Computed values

| formula | symmetry | system | method | result | measured |
|---|---|---|---|---|---|
| LuZnPO | R-3m, no. 166 | - | r²SCAN | lattice mismatch strain on Si(111) (best symmetry-preserving match) 0.5 %; area of the smallest cell lattice-matched to silicon (111) to within 2% 13 Å²; misfit strain for the best simple symmetry-preserving match to Si(111) 0.5 %; strain ε at the optimal simple lattice match with Si(111) 0.5 % | - |
| Pt₂MnAl | I4/mmm, no. 139 | - | r²SCAN | volumetric mass density 13.51 g/cm^3; energy relative to the most stable decomposition products 27 meV atom⁻¹; cohesive energy (E_coh) 5.45 eV/atom; electronic density of states at the Fermi level N(EF) 0.26 per eV per atom | - |
| Mn₆NiZnSn | Cm, no. 8 | - | r²SCAN | atomic volume 14.6 Å3/atom | - |
| ZrCuSiAs-type LaMnAsO | - | - | r²SCAN+rVV10 | maximum on-site magnetic moment 3.88 μ_B; magnetization 0.00 T; energy of the lowest non-ferromagnetic order relative to the ferromagnetic state -486 meV per magnetic atom | ordered moment 3.34 μB (tetragonal, powder, for Mn, 2 K, neutron diffraction) |
| TiFeCo2 | Fm-3m | double counting: fixed, kelvin: 600 | PBEsol+DMFT at 600 K with a fixed double counting, paramagnetic | Eg (DMFT, paramagnetic) 0.0 eV; largest screened local moment along one axis from paramagnetic DMFT 2.5 μ_B; maximum instantaneous local moment along a single axis (DMFT) 2.74 μ_B | - |
| CmNiSnH₂ | P6₃/mmc, no. 194 | - | the Hubbard-I limit (on PBEsol, with multiplets scaled as the lanthanides' are) | f-ion oxidation state (Hubbard-I) 3; valence-band-to-f charge-transfer energy in the Hubbard-I approximation 3.7 eV | - |
| FeF3 | R32 | - | r²SCAN+U | lattice mismatch strain on Ni(111) (best symmetry-preserving match) 0.3 %; area of the smallest cell lattice-matched to nickel (111) to within 2% 21 Å²; strain ε at the optimal simple lattice match with Ni(111) 0.3 % | - |
| Sr₂CoO₃ | P4₂/mcm, no. 132 | - | r²SCAN | lattice mismatch strain on Ni(001) (best symmetry-preserving match) 5.8 %; area of the smallest cell lattice-matched to nickel (001) to within 2% 54 Å²; misfit strain for the best simple symmetry-preserving match to Ni(001) 5.8 %; strain ε at the optimal simple lattice match with Ni(001) 5.8 % | - |